formula  symmetry  case  expt.  functional  remark  result
barium disilicide  No. 212  under uniaxial strain of +1% in the [001] direction  BaSi2 (Pnma): smallest direct gap 1.39 eV (film, 500 nm, 295 K, direct absorption edge from photocurrent spectrum)  GW (G₀W₀@r2SCAN)  doubtful  calculated direct gap Eg,dir 0.333 eV
AgAlO2  P63/mmc  +0.75% biaxial strain in the (11-20) plane  -  r²SCAN  -  calculated direct gap Eg,dir 2.842 eV
In5Ga2P5As2  R3m  at 3 GPa  -  GW (G₀W₀@PBE)  -  calculated direct gap Eg,dir 1.027 eV
HfTiN2O  I4mm  +1.6% biaxial strain in the (110) plane, other dimensions held  -  HSE12  -  calculated direct gap Eg,dir 2.827 eV
Cs2SeI4  I4/mmm  +3% biaxial strain in the (001) plane, other dimensions held  -  HSE06  -  calculated direct gap Eg,dir 2.454 eV
MgCu2GeSeTe3  Cm  on the lattice of MgCu2SiSeTe3  -  r²SCAN  -  calculated direct gap Eg,dir 0.480 eV
WZ aluminum arsenide  -  under uniaxial strain of +2.4% in the [0001] direction  unstrained AlAs (zincblende, F-43m): smallest direct gap 3.02 eV (300 K, earlier measurement quoted from literature)  EV93  -  calculated direct gap Eg,dir 2.224 eV
TeSe2  No. 12  (100) plane strained biaxially by -1.5%  -  HSE06+D3(BJ)  -  calculated direct gap Eg,dir 1.657 eV; energy relative to the unstrained structure 3.445 meV per atom; avg. in-plane stress (+ = tension) -1.260 GPa
In4GaAs5  Imm2  -3% uniaxial strain along [100], other dimensions held  In0.8Ga0.2As (alloy, zinc blende, F-43m): band gap 0.56 eV (film, 77 K, photoluminescence)  HSE06  -  calculated direct gap Eg,dir 0.530 eV
CsMg2Zn2As3  Pmmm  -  -  HSE06  -  calculated direct gap Eg,dir 1.485 eV
antimony(III) oxide  No. 14  -  Sb2O3 (orthorhombic, Pccn): optical gap 3.3 eV  DD-RSH-CAM  -  calculated direct gap Eg,dir 4.084 eV
scheelite LuNbO4  I41/a  +0.5% biaxial strain in the (001) plane  -  HSE06  -  calculated direct gap Eg,dir 5.438 eV